DFT-r2SCAN run on Bi2Ti2Cr2O11 (space group C2/m) finished: total magnetic moment per atom = 0.23 μB per atom
DFT-r2SCAN run on Ga6Te3Se2S, nanosheet, uniaxial strain εxx = +3%, x ∥ shortest lattice vector (remark: doubtful) finished: conduction band minimum below the vacuum level = 4.29 eV
revPBE run on NdGaO3 (space group Pm-3m) finished: density of states N(E) averaged over approximately EF ± 0.2 eV = 1.462 states/eV per atom, spin polarization around the Fermi energy = 90.56 %, maximum atom-resolved spin moment = 3.300 μB [experiment: NdGaO3 (Pnma): ordered moment 1.1 μB (for Nd, powder neutron diffraction)]
DFT-PBEsol run on ScAlO3 (space group R3), R3 order with 50% unlike pairs finished: E − E(R32 order, 75% unlike pairs) = -8.016 meV atom⁻¹
DFT-PBE run on orthorhombic WVO5 (space group #25) finished: cell volume per atom = 12.9 Å³ per atom
DFT (LDA) run on hexagonal ordered W0.5Mo0.5SeTe (space group #187) finished: effective mass of electrons = 0.65 m₀
DFT-r2SCAN run on HfZrTiN3 (space group Imm2) (remark: doubtful: it includes the strain energy of another functional's geometry) finished: enthalpy of formation = -1.95 eV atom⁻¹
MACE-MPA-0+D3(BJ) (machine-learned potential) run on rhombohedral Li2PTaO6 (space group #146) finished: cell volume per atom = 9.5 Å³ per atom
PET-MAD-S 1.6 (machine-learned potential) run on vacancy-ordered double perovskite SnCs2Cl6 (space group #225) finished: shear modulus (VRH average) = 6.97 GPa, polycrystalline Young's modulus (Hill) = 17.40 GPa, elastic stiffness constant C11 = 18.47 GPa, elastic stiffness constant C12 = 8.01 GPa, elastic stiffness constant C44 = 8.45 GPa, ν (Hill average) = 0.248
HSE03 run on zinc-blende SnC finished: calculated Eg (direct) = 1.384 eV
HSEsol run on rock-salt SrTe (space group #225) finished: calculated Eg (direct) = 3.159 eV [experiment: smallest direct gap 3.6 eV (optical spectroscopy)]
PBE+D3(BJ) run on BiTaS2Se2 (space group Cm) finished: minimum distance from S to its nearest neighbors = 2.323 Å, longest S bond length in the first coordination shell = 2.808 Å
DFT (LDA) run on tetragonal K2ClF (space group #123) finished: effective mass of electrons = 0.48 m₀
DFT-PBE run on monoclinic NiCoRu (space group #11), +0.5% isotropic strain within the (100) plane finished: density of states N(E) averaged over approximately EF ± 0.2 eV = 1.446 states/eV per atom, spin polarization around the Fermi energy = -16.67 %, maximum atom-resolved spin moment = 1.101 μB
DFT-PBEsol run on tetragonal Pd2BaPSb (space group #99) finished: elastic stiffness constant C44 = 29.64 GPa
DFT-PBE run on orthorhombic Al3P2As (space group #44) finished: directional harmonic mean hole mass ⟨1/mh*⟩⁻¹ = 0.315 m₀